Computed values

PBE run on HfSiO4 (hafnium silicate) in Cmmm, No. 65 finished: mass per unit volume = 7.188 g/cm^3, mean nearest-neighbour distance = 1.863 angstrom, lattice parameter a = 6.388 angstrom, unit-cell edge length b = 6.580 angstrom, unit-cell edge length c = 2.974 angstrom, Hf-site bond length averaged over the 6 nearest neighbours = 2.074 angstrom; vs expt.: HfSiO4 (hafnon (zircon type), I41/amd): density = 6.97 g/cm³
PBEsol run on Cs2AuSbBr6 in P4/mmm finished: mass per unit volume = 5.153 g/cm^3, mean nearest-neighbour distance = 2.945 angstrom, lattice parameter a = 5.491 angstrom, unit-cell edge length c = 11.37 angstrom, Br-site bond length averaged over the 2 nearest neighbours = 2.778 angstrom
PBE run on rock-salt LaAs in Fm-3m, -1% biaxial strain in the (110) plane finished: mass per unit volume = 6.051 g/cm^3, mean nearest-neighbour distance = 3.067 angstrom, shortest La–neighbor distance in the first coordination shell = 3.067 angstrom, longest center-to-vertex distance in the La coordination polyhedron = 3.093 angstrom, out-of-plane strain normal to (110) = 0.710 %
PBE run on Zr3TiN2 (zirconium titanium nitride) in Imma, No. 74, atomic ordering with Ima2 symmetry finished: mass per unit volume = 6.364 g/cm^3, mean nearest-neighbour distance = 2.190 angstrom, lattice parameter a = 6.476 angstrom, unit-cell edge length b = 7.652 angstrom, unit-cell edge length c = 7.362 angstrom
PBEsol run on Cs4RhAgC4 (cesium rhodium silver carbide) in P-3m1, No. 164 finished: mass per unit volume = 4.568 g/cm^3, mean nearest-neighbour distance = 2.226 angstrom, lattice parameter a = 5.620 angstrom
PBE+D3(BJ) run on SbOBr (antimony oxybromide) in Pnma, No. 62 finished: mass per unit volume = 5.747 g/cm^3, mean nearest-neighbour distance = 2.338 angstrom, lattice parameter a = 7.039 angstrom, unit-cell edge length b = 3.855 angstrom, unit-cell edge length c = 9.271 angstrom, O-site bond length averaged over the 3 nearest neighbours = 2.144 angstrom
PBE+D3(BJ) run on Sb in P63/mmc finished: mass per unit volume = 7.827 g/cm^3, mean nearest-neighbour distance = 3.254 angstrom, lattice parameter a = 3.387 angstrom, unit-cell edge length c = 5.201 angstrom, minimum pair distance r_min around Sb sites = 3.254 angstrom; vs expt.: a = 3.33, c = 5.23 Å (diffraction); Sb (α, R-3m): density = 6.68 g/cm³
PBE run on In2O3 (indium oxide) in Pnma, No. 62 finished: mass per unit volume = 7.213 g/cm^3, mean nearest-neighbour distance = 2.139 angstrom, lattice parameter a = 5.867 angstrom, unit-cell edge length b = 3.251 angstrom, unit-cell edge length c = 13.40 angstrom, minimum pair distance r_min around In sites = 2.116 angstrom; vs expt.: In2O3 (cubic bixbyite, Ia-3): density = 7.17 g/cm³ (298 K)
PBEsol run on CoAl in P213, +0.5% uniaxial strain along [001] finished: mass per unit volume = 6.065 g/cm^3, mean nearest-neighbour distance = 2.362 angstrom, shortest Al–neighbor distance in the first coordination shell = 2.362 angstrom, longest center-to-vertex distance in the Al coordination polyhedron = 2.822 angstrom, average lateral strain = -0.130 %; vs expt.: unstrained CoAl (B2, Pm-3m): density = 6.14 g/cm³ (from lattice parameters)
LDA run on RuPt2NiSi2 in R-3m finished: mass per unit volume = 11.73 g/cm^3, mean nearest-neighbour distance = 2.376 angstrom, lattice parameter a = 3.287 angstrom, unit-cell edge length c = 27.50 angstrom, Ru-site bond length averaged over the 6 nearest neighbours = 2.723 angstrom
PBE run on In5GaN6 in Cm finished: mass per unit volume = 6.587 g/cm^3, mean nearest-neighbour distance = 2.092 angstrom, lattice parameter a = 6.077 angstrom, unit-cell edge length b = 10.54 angstrom, unit-cell edge length c = 6.076 angstrom, β angle of the conventional unit cell = 109.4 degrees
PBEsol run on HfTaSi (hafnium tantalum silicide) in Pnma, No. 62 finished: mass per unit volume = 12.47 g/cm^3, mean nearest-neighbour distance = 2.628 angstrom, lattice parameter a = 6.909 angstrom, unit-cell edge length b = 3.573 angstrom, unit-cell edge length c = 8.363 angstrom, Ta-site bond length averaged over the 6 nearest neighbours = 2.668 angstrom
PBE+D3(BJ) run on Nb2Re2Se7Te in Pm, No. 6 finished: mass per unit volume = 8.287 g/cm^3, mean nearest-neighbour distance = 2.560 angstrom, lattice parameter a = 5.979 angstrom, unit-cell edge length b = 3.293 angstrom, unit-cell edge length c = 12.61 angstrom, β angle of the conventional unit cell = 90.03 degrees
rev-vdW-DF2 run on ScB5N6 in Cm, No. 8 finished: mass per unit volume = 3.052 g/cm^3, mean nearest-neighbour distance = 1.510 angstrom, lattice parameter a = 4.505 angstrom, unit-cell edge length b = 7.538 angstrom, unit-cell edge length c = 5.914 angstrom, β angle of the conventional unit cell = 97.42 degrees
PBE run on TaWSi2 (tantalum tungsten silicide) in R-3m, No. 166 finished: mass per unit volume = 10.62 g/cm^3, mean nearest-neighbour distance = 2.527 angstrom, lattice parameter a = 3.613 angstrom, unit-cell edge length c = 17.47 angstrom, Si-site bond length averaged over the 6 nearest neighbours = 2.544 angstrom
PBEsol run on HfZr2CrF12 (hafnium zirconium chromium fluoride) in R-3m, No. 166 finished: mass per unit volume = 3.720 g/cm^3, mean nearest-neighbour distance = 2.020 angstrom, lattice parameter a = 5.882 angstrom, unit-cell edge length c = 28.64 angstrom, Cr-site bond length averaged over the 6 nearest neighbours = 2.147 angstrom
PBE run on Ni2Ge (dinickel germanide) in P63/mmc, No. 194 finished: mass per unit volume = 8.795 g/cm^3, mean nearest-neighbour distance = 2.401 angstrom, lattice parameter a = 4.030 angstrom, unit-cell edge length c = 5.101 angstrom, Ge-site bond length averaged over the 11 nearest neighbours = 2.546 angstrom; vs expt.: a = 3.95, c = 5.04 Å (NiAs type, composition may deviate from nominal)
PBEsol run on Sb2AlP2As in P3m1, No. 156 finished: mass per unit volume = 4.039 g/cm^3, mean nearest-neighbour distance = 2.516 angstrom, lattice parameter a = 3.836 angstrom, unit-cell edge length c = 13.14 angstrom, Sb-site bond length averaged over the 4 nearest neighbours = 2.865 angstrom
PBE run on CdMg4S4Te in R3m finished: mass per unit volume = 3.036 g/cm^3, mean nearest-neighbour distance = 2.515 angstrom, lattice parameter a = 4.157 angstrom, unit-cell edge length c = 51.05 angstrom, Mg-site bond length averaged over the 4 nearest neighbours = 2.518 angstrom
PBEsol run on V3Al2N (vanadium aluminum nitride) in P4132, No. 213 finished: mass per unit volume = 5.188 g/cm^3, mean nearest-neighbour distance = 2.177 angstrom, lattice parameter a = 6.563 angstrom, Al-site bond length averaged over the 12 nearest neighbours = 2.666 angstrom
r²SCAN run on Y4Sb2Se3 in P-43m, No. 215 finished: mass per unit volume = 4.235 g/cm^3, mean nearest-neighbour distance = 2.888 angstrom, lattice parameter a = 6.895 angstrom, Se-site bond length averaged over the 4 nearest neighbours = 2.931 angstrom
PBE run on PbTiO3 (lead titanate) in Amm2, No. 38 finished: mass per unit volume = 7.706 g/cm^3, mean nearest-neighbour distance = 1.981 angstrom, lattice parameter a = 3.907 angstrom, unit-cell edge length b = 5.699 angstrom, unit-cell edge length c = 5.867 angstrom, Ti-site bond length averaged over the 6 nearest neighbours = 2.033 angstrom; vs expt.: PbTiO3 (P4mm): density = 7.9 g/cm³ (single crystal)
PBEsol run on cubic CsPbF3 in Pm-3m finished: mass per unit volume = 5.937 g/cm^3, mean nearest-neighbour distance = 2.603 angstrom, lattice parameter a = 4.807 angstrom, Pb-site bond length averaged over the 6 nearest neighbours = 2.403 angstrom; vs expt.: density = 6 g/cm³, a = 4.803 Å (298 K, neutron powder diffraction)
PBEsol run on RuCoPd2Si8 (ruthenium cobalt palladium silicide) in P4mm, No. 99 finished: mass per unit volume = 5.652 g/cm^3, mean nearest-neighbour distance = 2.388 angstrom, lattice parameter a = 3.848 angstrom, unit-cell edge length c = 11.86 angstrom, Pd-site bond length averaged over the 8 nearest neighbours = 2.487 angstrom